Calculated properties

Task: estimate the GGA-PBEsol result for a sheet of GeSb2SeTe3 (+1.2% biaxial strain in its plane) (remark: doubtful: the gap is so narrow that the bands may be crossed or inverted).
Answer: calculated band gap 0.08 eV

Q: What does SCAN give for Li<sub>2</sub>SrGa<sub>2</sub> (I4/mmm) (remark: doubtful: it includes the strain energy of another functional's geometry)?
A: The formation energy is -0.33 eV per atom.

Q: What does PET-MAD-S 1.6 (machine-learned potential) give for Sc<sub>4</sub>InN<sub>5</sub> (C2/m)?
A: The shear modulus (Hill average) is 140.0 GPa, the Young's modulus (Hill average) is 336.9 GPa, the Poisson's ratio (Hill average) is 0.203, the longitudinal speed of sound in a polycrystal is 8.473 km/s, the transverse speed of sound in a polycrystal is 5.170 km/s and the elastic Debye temperature is 751.8 K.

Q: What does GGA-PBEsol give for Ca<sub>3</sub>Mn<sub>2</sub>O<sub>7</sub> (Cmc2<sub>1</sub>) (ε_[001] = +1.5%, uniaxial)?
A: The volume is 11.0 Å³ per atom.
As measured, unstrained Ca3Mn2O7 (Cmc21) has a volume of 11.10 Å³/atom (298 K, diffraction).

Q: What does LDA give for CdHg<sub>7</sub>S<sub>6</sub>Te<sub>2</sub> (P3m1)?
A: The calculated band gap is 0.00 eV.

Q: What does PBE+U give for Na<sub>4</sub>Li<sub>2</sub>MnO<sub>4</sub> (P4<sub>2</sub>/nmc)?
A: The lattice constant a is 7.261 Å and the lattice constant c is 5.296 Å.

Q: What does r2SCAN+D3(BJ)-ATM give for InGa<sub>5</sub>P<sub>6</sub> (Cm) (+3% (001) biaxial strain)?
A: The energy relative to the unstrained cell is 16.23 meV/atom and the mean in-plane stress, positive in tension is 4.040 GPa.

Task: estimate the PBE+D3(BJ) result for SnSSe (P2<sub>1</sub>/m).
Answer: volume 24.1 Å³ per atom

Task: estimate the rev-vdW-DF2 result for MnPS<sub>3</sub> (C2/m) (ε_[010] = +1.5%, uniaxial).
Answer: magnetic moment 0.00 μB per atom

Task: estimate the PET-OMat-S+D3(BJ) (machine-learned potential) result for MgZnO<sub>2</sub> (P3m1) (under biaxial strain of +2.4% in the (0001) plane, other dimensions fixed).
Answer: lowest optical phonon at the zone centre (negative if imaginary) 136.3 cm⁻¹

Q: What does r²SCAN give for W3MoIr2Cu2 (Pm) (-1.5% biaxial strain in the (010) plane)?
A: The volume is 14.1 Å³ per atom.

Q: What does LDA give for Cr<sub>2</sub>PAs (P-6m2) (remark: doubtful: it includes the strain energy of another functional's geometry)?
A: The formation energy is -0.25 eV per atom.